We ran HSE06 on KLi2Sb [Pmmn] and found that its formation energy from the elements is -0.66 eV/atom.
When Ti4Nb4Mo4Co3Cu [P-43m] is calculated with MACE-MPA-0 (machine-learned potential), the formation energy from the elements is -0.13 eV/atom.
We ran HSE06 on Zr2RhCo [No. 63] and found that its formation energy from the elements is -0.52 eV/atom.
When PdAgSn2 [No. 164] is calculated with PBEsol, the formation energy from the elements is -0.28 eV/atom.
We ran PBEsol on MgMnF4 [No. 15] and found that its formation energy from the elements is -2.85 eV/atom.
We ran r²SCAN+D3(BJ) on CsLaTe2 [No. 166] (remark: doubtful: it includes the strain energy of another functional's geometry) and found that its formation energy from the elements is -1.76 eV/atom.
We ran r2SCAN on TaV2SnS8 [P2/m] (remark: doubtful: it includes the strain energy of another functional's geometry) and found that its formation energy from the elements is -0.90 eV/atom.
When Ba2PtAuAl4 [No. 38] is calculated with HSE06 (remark: doubtful: it includes the strain energy of another functional's geometry), the formation energy from the elements is -0.71 eV/atom.
When MgCd3S2Te2 [Cm] is calculated with PBEsol, the formation energy from the elements is -0.65 eV/atom.
We ran PET-MAD-S 1.6 (machine-learned potential) on CaZr5N6 [No. 12] and found that its formation energy from the elements is -1.91 eV/atom.
When Ca3HfTi2Ir3Ga3 [Imm2] is calculated with PET-OMat-S+D3(BJ) (machine-learned potential), the formation energy from the elements is -0.47 eV/atom.
We ran HSE06 on Sr2SnO4 [P42/ncm] and found that its formation energy from the elements is -2.48 eV/atom.
When Fe13Sn2Ge [No. 123] is calculated with r2SCAN, the formation energy from the elements is 0.03 eV/atom.
When ordered AlAs0.3P0.5Sb0.2 [No. 6] is calculated with HSE06 (remark: doubtful: it includes the strain energy of another functional's geometry), the formation energy from the elements is -0.28 eV/atom.
When Ba3TaNbCrO9 [No. 156] is calculated with HSE06 (remark: doubtful: it includes the strain energy of another functional's geometry), the formation energy from the elements is -2.91 eV/atom.
When SrBiBS4 [No. 12] is calculated with r²SCAN+D3(BJ)-ATM+SOC (remark: doubtful: it includes the strain energy of another functional's geometry), the formation energy from the elements is -1.09 eV/atom.
When Ti2SnS4Te2 [Cm] is calculated with LDA, the formation energy from the elements is -0.87 eV/atom.
When ScInSe3 [Cmc21] is calculated with rev-vdW-DF2, the formation energy from the elements is -1.06 eV/atom.
When ordered Hg0.5Zn0.5Se [No. 33] is calculated with r²SCAN+D4, the formation energy from the elements is -0.53 eV/atom.
We ran HSE06 on InAl4As3Sb2 [Imm2] and found that its formation energy from the elements is -0.42 eV/atom.
When MnZn6Ga6 [C2/m] is calculated with r2SCAN, the formation energy from the elements is 0.03 eV/atom.
We ran LDA on CuAl2Ru2 [P4/m] (remark: doubtful: it includes the strain energy of another functional's geometry) and found that its formation energy from the elements is -0.38 eV/atom.
We ran PBEsol on LaRuGe3 [No. 107] and found that its formation energy from the elements is -0.67 eV/atom.
We ran r²SCAN+D3(BJ)-ATM on Sc4In2O [No. 139] and found that its formation energy from the elements is -1.29 eV/atom.
We ran PET-OMat-S (machine-learned potential) on Sr2InSn [No. 225] and found that its formation energy from the elements is -0.52 eV/atom.
When AgIn5Se8 [P-42m] is calculated with PBEsol, the formation energy from the elements is -0.46 eV/atom.
We ran PBEsol on K2SBr3Cl3 [No. 42] and found that its formation energy from the elements is -1.01 eV/atom.
When PtF4 (platinum tetrafluoride) [No. 109] is calculated with SevenNet-0 (machine-learned potential), the formation energy from the elements is -1.19 eV/atom. Experiment gives PtF4 (Fdd2) a formation enthalpy of -681.2 kJ/mol (at 298 K, by solution calorimetry).
When TiSnPt2Se8 [No. 8] is calculated with rVV10, the formation energy from the elements is -0.50 eV/atom.
We ran MACE-MPA-0+D3(BJ) (machine-learned potential) on Bi2Te3 (bismuth telluride) [No. 62] and found that its formation energy from the elements is -0.19 eV/atom. Measurements on Bi2Te3 (R-3m) find a formation enthalpy of -77.4 kJ/mol (298 K).
We ran SCAN+rVV10 on BeZn3Te4 [P-43m] and found that its formation energy from the elements is -0.43 eV/atom.
We ran PBEsol on Ru4Ta3NbC6 [P1] and found that its formation energy from the elements is -0.16 eV/atom.